FeSeBr7 (Pc): theory against experiment

### Volume
| source | value | notes |
|---|---|---|
| r2SCAN+U+rVV10 | 33.51 Å³/atom | calculated |
| r2SCAN+rVV10 | 33.31 Å³/atom | calculated |
| experiment | 34.04 Å³/atom | diffraction |